First-principles data

| formula | space group | system | theory | remark | result | lab value |
|---|---|---|---|---|---|---|
| CSe3Te4Y8 | R-3m | neutral yttrium vacancy (13-fold site), 32-atom cell, chemical potentials of the pure elements | r2SCAN+SOC | doubtful: it includes the strain energy of another functional's geometry | defect formation energy 1.7 eV | - |
| GaInSSe | Cm | 2D sheet, 3-layer | rev-vdW-DF2 | doubtful | electron affinity 4.3 eV | - |
| FeRbSe2 | C2/c | - | r2SCAN+rVV10 | - | largest spin moment on one atom 3.485 μB | ordered moment = 2.66 μB (powder, for Fe, neutron diffraction) |
| Ni4Pd | - | film, in (110) orientation,, ≈9-Å-thick layer, film plane {100} in the underlying cubic frame | GGA-PBEsol | - | work function 5.1 eV | - |
| FeCo4Ni8 | C2/m | (100) surface, 11.7 Å film | HSE06 | - | net moment 1.3 μB/atom | - |
| BiTeU (101) | P4/nmm | t_film = 7.8 Å | PET-OMat-S (machine-learned potential) | - | surface energy 0.5 J/m2 | - |
| ZrGe5N8 | I-4 | neutral Ge vacancy (site 2 of 2), 28-atom cell | r2SCAN+D3(BJ) | doubtful: the cell, or its vacuum, may be too small for this result | net spin moment of the cell 2 μB; largest spin moment on one atom 0.624 μB | - |
| Fe2PtNi5 | R3m | - | BEEF-vdW | - | density of states within about 0.4 eV of the Fermi level 1.194 states/eV per atom; spin polarisation near the Fermi level -61.51 %; largest spin moment on one atom 2.741 μB | - |
| InO6RhSr3 | R-3c | substitutional ruthenium impurity at the rhodium site, sublattice concentration 1/4 | GGA-PBEsol | - | net spin moment of the cell 1 μB; largest spin moment on one atom 0.600 μB | - |
| Au3Cu | Pm-3m | Co substituting for Au, 1 in 24 | GGA-PBEsol | - | density of states within about 0.4 eV of the Fermi level 0.382 states/eV per atom; spin polarisation near the Fermi level -23.87 %; net spin moment of the cell 0.982 μB; largest spin moment on one atom 1.464 μB | - |
| Si3C2Ge | P2 | Sn substituting for Ge, 1 in 4 | LDA | - | density of states within about 0.4 eV of the Fermi level 0.112 states/eV per atom | - |
| NbRuCo | - | (11-20) film, about 8 Å thick, with Ni for the outermost Co | GGA-PBEsol | - | mean distance to the nearest neighbour 2.461 Å; height between the outermost atoms 6.346 Å; distance from a replaced site to the nearest atom of the rest of the film 2.412 Å | - |
| Li5Ni7 | Pmm2 | - | WC | - | density of states within about 0.4 eV of the Fermi level 1.028 states/eV per atom; spin polarisation near the Fermi level -34.59 %; largest spin moment on one atom 0.429 μB | - |
| Ga2InSb3 (110) | Cmc2_1 | t_film = 4.3 Å | HISS+SOC | - | calculated smallest direct gap 2.162 eV | - |
| Al7As5Sb2 | I-4m2 | neutral interstitial oxygen atom, 28-atom cell, chemical potentials of the pure elements | rev-vdW-DF2 | doubtful: it includes the strain energy of another functional's geometry | defect formation energy -2.4 eV | - |
| Al7As6P | Cm | substitutional silicon impurity at the arsenic site (site 6 of 6), sublattice concentration 1/18 | r2SCAN+SOC | - | substitution energy 2.6 eV | - |
| Ir4NiRh4 | - | film, in (110) orientation,, ~11 Å thick, indexed on the ordered crystal's axes | GGA-PBEsol | - | work function 5.3 eV | - |
| F6Fr2W | Fm-3m | neutral francium vacancy, 36-site supercell | r²SCAN | - | mean outward shift of the defect site's first shell of neighbours 0.104 Å; largest shift of a host atom 0.109 Å | - |
| Au4InSb | P2/c | neutral indium on the antimony site, 24-site supercell | r²SCAN | - | mean outward shift of the defect site's first shell of neighbours -0.026 Å; largest shift of a host atom 0.050 Å | - |
| Ag4Cu3Pt2 | Fmm2 | - | BEEF-vdW | - | density of states within about 0.4 eV of the Fermi level 0.352 states/eV per atom | - |
| Hf2Pt9Sb | P4/mmm | V substituting for Hf, 1 in 4 | r²SCAN | - | lattice constant a 3.994 Å; lattice constant c 12.11 Å; mean distance from the doped site to its 12 nearest neighbours 2.803 Å; change in volume per atom -1.180 % | - |
| Al2Cu2S2SeTe | Pm | - | LDA | doubtful: it includes the strain energy of another functional's geometry | energy of formation -0.6 eV/atom | - |
| CoS2Ti3Zr3 | P-62m | - | LAK | - | density of states within about 0.4 eV of the Fermi level 0.698 states/eV per atom | - |
| CoIn5 (100) | I4/mcm | t_film = 6.9 Å | GGA-PBEsol | - | surface energy 0.7 J/m2 | - |